{"compound": "Au4I3Br", "space_group": "Cm", "method": "r2SCAN+rVV10", "volume [Å³ per atom]": 32.6}
{"compound": "Mn₃(BO₃)₂", "space_group": "R3c", "method": "r2SCAN+U", "volume [Å³ per atom]": 11.4, "lab value": "Mn3(BO3)2 (Pnnm): volume 10.44 Å³/atom (diffraction)"}
{"compound": "TlHg₂SbTe₄", "space_group": "C2", "method": "r2SCAN+rVV10", "volume [Å³ per atom]": 34.0}
{"compound": "OsF₅", "space_group": "C222₁", "method": "r2SCAN+rVV10", "largest atomic moment [μB]": 1.27, "magnetisation [T]": 0.00, "lead of parallel spins over the best other order [meV per magnetic atom]": -32}
{"compound": "beta-Li₅AlO₄", "method": "PBEsol", "magnetic moment [μB per atom]": 0.00}
{"compound": "Y₂SeS", "space_group": "R-3m", "method": "PBE", "volume [Å³ per atom]": 22.6}
{"compound": "Ba₂InO₃Cl", "space_group": "P4/nmm", "method": "r2SCAN", "density [g/cm³]": 5.80, "energy above competing phases [meV/atom]": -32, "cohesive energy [eV/atom]": 4.91}
{"compound": "MnO2", "space_group": "C2/m", "method": "r2SCAN+U", "density [g/cm³]": 3.24, "energy above competing phases [meV/atom]": 49, "lab value": "MnO2 (polianite, P42/mnm): density 5.04 g/cm³"}
{"compound": "SrBi₂O₆", "space_group": "P-31m", "method": "r2SCAN", "bulk modulus [GPa]": 83}
{"compound": "LaYCu₂Te₄", "space_group": "P-3m1", "method": "HSEsol", "formation energy [eV per atom]": -1.14}
{"compound": "MgSc3N3", "space_group": "Pm-3m", "method": "PBE", "magnetic moment [μB per atom]": 0.00}
{"compound": "Heusler Cu2ZrAl", "space_group": "Fm-3m", "method": "PBE", "density [g/cm³]": 6.67, "energy above competing phases [meV/atom]": -4, "cohesive energy [eV/atom]": 4.54, "states at Fermi level [per eV per atom]": 0.33}
{"compound": "Na₂Ba(O₂)₂", "space_group": "C2/m", "method": "r2SCAN", "volume [Å³ per atom]": 14.7}
{"compound": "NaLi₂Zn₃P₃", "space_group": "R3m", "method": "r2SCAN+rVV10", "formation energy [eV per atom]": -0.50}
{"compound": "scheelite-type SrZnF₄", "method": "HSE06", "computed least direct gap [eV]": 7.69}
{"compound": "CeCu₂Si₂", "space_group": "I4/mmm", "method": "r2SCAN", "formation energy [eV per atom]": -0.61}
{"compound": "Ba2AsI", "space_group": "R-3m", "method": "HSE06", "computed band gap [eV]": 1.91}
{"compound": "La₂Pd₂Sn", "space_group": "P4/mbm", "method": "PBE", "magnetic moment [μB per atom]": 0.00}
{"compound": "Y₆CoBi₂", "space_group": "P2₁/c", "method": "r2SCAN", "volume [Å³ per atom]": 29.2}
{"compound": "K6TcAs4", "space_group": "P63mc", "method": "r2SCAN", "magnetic moment [μB per atom]": 0.09}
{"compound": "In₂Sn₇", "space_group": "R-3m", "system": "compare: mixture", "method": "RPBE", "volume in RPBE [Å³ per atom]": 29.12, "formation energy in RPBE [eV per atom]": 0.074}
{"compound": "chalcopyrite AgAlS₂", "method": "r2SCANh", "computed band gap [eV]": 3.18, "lab value": "band gap 3.13 eV (chalcopyrite)"}
{"compound": "Ba2IrNbO6", "space_group": "Fm-3m", "method": "r2SCAN", "density [g/cm³]": 8.16, "cohesive energy [eV/atom]": 6.08}
{"compound": "Sr(N3)2", "space_group": "Fd-3m", "method": "r2SCAN", "formation energy [eV per atom]": -0.06, "lab value": "Sr(N3)2 (Fddd): formation enthalpy 8.8 kJ/mol (298 K)"}
{"compound": "RbAg₃Te₂", "space_group": "C2/m", "method": "r2SCAN", "magnetic moment [μB per atom]": 0.00}
{"compound": "Rb₂AgLaBr₆", "space_group": "Fm-3m", "method": "HSE06", "formation energy [eV per atom]": -1.74}
{"compound": "Rb₂PtAs₂", "space_group": "Pnma", "method": "HSE06", "computed band gap [eV]": 1.81}
{"compound": "Rb2CuMnCl6", "space_group": "I4/mmm", "method": "r2SCAN+U+rVV10", "computed band gap [eV]": 0.00}
{"compound": "CaMo₂O₄", "space_group": "Fd-3m", "method": "r2SCAN+U", "formation energy [eV per atom]": -2.35}
{"compound": "Ba₂CrO₃I", "space_group": "P4/nmm", "method": "r2SCAN+rVV10", "density [g/cm³]": 5.91, "cohesive energy [eV/atom]": 5.20}
{"compound": "Y₃Os₂Si₃", "space_group": "Cmcm", "method": "r2SCAN", "volume [Å³ per atom]": 19.2}
{"compound": "Sr2CuAlO4", "space_group": "P4/mmm", "method": "r2SCAN", "density [g/cm³]": 5.03, "energy above competing phases [meV/atom]": 40, "cohesive energy [eV/atom]": 5.47}